Computed values

PET-OMat-S (machine-learned potential) run on CsTiSe2 in C2/c, -2% biaxial strain in the (100) plane finished: elastic strain energy = 2.844 meV per atom, direction-averaged in-plane stress σip (positive for tension) = -0.604 GPa
r²SCAN run on Ag2Rh5 in I4/mmm finished: crystal density = 11.80 g/cm3, mean NN distance = 2.671 Å, a-axis lattice constant = 2.720 Å, c-axis lattice parameter = 27.78 Å, average Rh-site bond length (first coordination sphere) = 2.784 Å
r²SCAN run on Ba2UCoO6 in Fm-3m finished: cell volume per atom = 14.5 Å³/atom
GGA-PBEsol run on ScAgSe2 in P-3m1, +1.5% biaxial strain in the (10-10) plane finished: cell volume per atom = 21.1 Å³/atom
N12 run on MoRu in R-3m finished: cell volume per atom = 14.5 Å³/atom
SCAN+rVV10 run on H4PbAsCl3 in R3 finished: ΔEf = -0.54 eV atom⁻¹
GGA-PBEsol run on wurtzite zinc telluride finished: electron band mass = 0.09 m_0; vs lab value: ZnTe (cubic (Td), F-43m): electron mass = 0.12 m_e (single crystal)
PET-OMat-S (machine-learned potential) run on RuZrWN2 in R3m finished: elastic tensor component C11 = 331.8 GPa, elastic tensor component C12 = 221.0 GPa, elastic tensor component C13 = 190.8 GPa, elastic tensor component C33 = 381.6 GPa, elastic tensor component C44 = 4.00 GPa
GGA-PBEsol run on Sn2Ge2SSe3 in I4/mmm, at 4 GPa finished: cell volume per atom = 22.1 Å³/atom
GGA-PBEsol run on In3NAsSb in Cm finished: cell volume per atom = 25.4 Å³/atom
PBEsol+DMFT run on Ga2CrTeO8 in Cmmm, +1.2% biaxial strain in the (001) plane finished: max. long-lived d moment (PM state) = 2.039 μ_B, maximum instantaneous local moment of a d shell = 2.371 μ_B
GGA-PBEsol run on CoAu2AgIn2 in R3m (remark: doubtful: it relaxed to a cell whose proportions differ from the given one's by over 8%) finished: mean density of states in a window of roughly ±0.2 eV centred on EF = 0.896 states/eV per atom, spin polarization ratio near the Fermi energy = -54.87 %, largest local spin magnetic moment μ_spin = 1.733 μ_B
SevenNet-l3i5 (machine-learned potential) run on CoNi2Ga in P4/mmm (remark: without LO-TO splitting) finished: top zone-centre optical mode = 276 cm⁻¹
r²SCAN run on Ni6InGaN in P42/mmc finished: ΔEf = -0.19 eV atom⁻¹
r²SCAN run on CuGe2P3 in Cc finished: ΔEf = -0.14 eV atom⁻¹
r²SCAN run on BaSF in C2/m finished: cell volume per atom = 22.7 Å³/atom; vs lab value: volume = 22.68 Å³/atom (293 K, diffraction)